## La3NdTe4Cl4 [Fmm2]
PET-OMat-S (machine-learned potential) results
cell volume per atom: 28.5 Å³/atom

## SrIrPd [Imma]
hybrid DFT (HSE06) results
cell volume per atom: 19.6 Å³/atom

## TiSi3O8 [P2/m], biaxial ε_∥ = +1.5%, (001) plane
rigid-ion Morse (force field) results
cell volume per atom: 9.0 Å³/atom

## TiCo2Al5 [I4/mmm]
HSE12 results
cell volume per atom: 13.4 Å³/atom

## HfTi2S6 [C2/m]
DFT-PBEsol results
cell volume per atom: 20.1 Å³/atom

## Au8Ag3 [C2/m], biaxial ε_∥ = -1.5%, (001) plane
PET-MAD-S 1.6 (machine-learned potential) results
cell volume per atom: 17.6 Å³/atom

## wolfram (W) [Im-3m]
SCAN+rVV10 results
cell volume per atom: 15.6 Å³/atom
experiment: volume = 15.85 Å³/atom (diffraction)

## Au6In2Ge [C2/m]
DFT-PBEsol results
cell volume per atom: 18.4 Å³/atom

## CoIrSi4 [P4/mmm]
DFT-PBEsol results
cell volume per atom: 13.8 Å³/atom

## YAgSe2 [C2/m], biaxial ε_∥ = -3%, (100) plane
PET-MAD-S 1.6 (machine-learned potential) results
cell volume per atom: 25.2 Å³/atom

## Mn2RuAuSb2 [P-4m2], +1% axial strain in the [110] direction
rMS-RPBEl results
cell volume per atom: 20.1 Å³/atom

## Zr3In2Ga [P4/mmm]
GAM results
cell volume per atom: 21.2 Å³/atom

## MoRh8 [I4/mmm]
DFT (r2SCAN) results
cell volume per atom: 13.9 Å³/atom

## Ga3B4N4P3 [R3m], at 1.5 GPa
r²SCAN+rVV10 results
cell volume per atom: 11.1 Å³/atom

## In3Al3As4P2 [Cm], at 1 GPa
DFT (r2SCAN) results
cell volume per atom: 24.3 Å³/atom

## hcp elemental iron [P63/mmc], +2% axial strain in the [1-100] direction
PET-OMat-S (machine-learned potential) results
cell volume per atom: 10.3 Å³/atom
experiment: unstrained Fe (Im-3m): volume = 11.77 Å³/atom (300 K, diffraction)

## EuAg2Si2 [I4/mmm], +1.6% biaxial strain in the (110) plane
DFT-PBEsol results
cell volume per atom: 19.0 Å³/atom
experiment: unstrained EuAg2Si2 (I4/mmm): volume = 19.48 Å³/atom (diffraction)

## VAu2 [P6/mmm]
OFR2 results
remark: not the ground state; doubtful
cell volume per atom: 15.9 Å³/atom
experiment: VAu2 (Cmcm): volume = 15.93 Å³/atom (diffraction)

## AgCuIn2S4 [C2]
MACE-MPA-0 (machine-learned potential) results
cell volume per atom: 23.6 Å³/atom

## Fe4Co4SiGe3 [P-1]
PET-OMat-S (machine-learned potential) results
cell volume per atom: 11.7 Å³/atom

## Hg5ZnS3Se3 [P3m1]
DFT (r2SCAN) results
cell volume per atom: 26.7 Å³/atom

## CuNbO3 [P21/c], -0.8% biaxial strain in the (100) plane
DFT (r2SCAN) results
cell volume per atom: 11.0 Å³/atom
experiment: unstrained CuNbO3 (C2/m): volume = 13.54 Å³/atom (diffraction)

## Cr2Ru3Al [P4/mmm]
WC results
cell volume per atom: 12.9 Å³/atom

## Mg2HgZnSe3S [Cm], at 4.5 GPa
DFT (r2SCAN) results
cell volume per atom: 23.4 Å³/atom